First-principles data

GeS$_2$ (germanium disulphide) (#82) was studied in HSE06, where its theoretical minimum direct band gap equals 3.72 eV.
Within HSE06, Ba$_3$GeO$_5$ (#130) is found to have a theoretical minimum direct band gap of 4.73 eV, a volumetric mass density of 5.89 g/cm³ and a formation energy ΔE$_{cp}$ relative to the most competing phases of -7 meV atom⁻¹. In the lab, Ba3GeO5 (tetragonal) shows a density of 5.79 g/cm³.
CsTeO$_2$F (#8) was studied in HSE06, where its theoretical minimum direct band gap equals 3.25 eV and its theoretical E$_g$^SOC equals 3.25 eV.
Be$_3$ReO$_3$N$_2$H (#6) was studied in HSE06, where its theoretical minimum direct band gap equals 2.80 eV.
YSc$_3$O$_6$ (#206) was studied in HSE06, where its theoretical minimum direct band gap equals 5.47 eV and its theoretical E$_g$^SOC equals 5.41 eV.
Within HSE06, RbLiCuAlSnS$_5$ (#17) is found to have a theoretical minimum direct band gap of 2.69 eV, a volumetric mass density of 3.38 g/cm³ and a formation energy ΔE$_{cp}$ relative to the most competing phases of 41 meV atom⁻¹.
BN (boron nitride) (#194) was studied in HSE06, where its theoretical minimum direct band gap equals 6.11 eV, its volumetric mass density equals 1.90 g/cm³ and its formation energy ΔE$_{cp}$ relative to the most competing phases equals -1208 meV atom⁻¹. Measurements on BN (hexagonal layered, P63/mmc) find a smallest direct gap of 6.36 eV (film, 300 K, photocurrent excitation spectroscopy). Measurements on BN (zincblende, F-43m) find a density of 3.45 g/cm³ (experimental, not X-ray).
NaLi$_2$AlS$_3$ (#62) was studied in HSE06+D3, where its theoretical minimum direct band gap equals 5.00 eV, its volumetric mass density equals 1.97 g/cm³ and its formation energy ΔE$_{cp}$ relative to the most competing phases equals 93 meV atom⁻¹.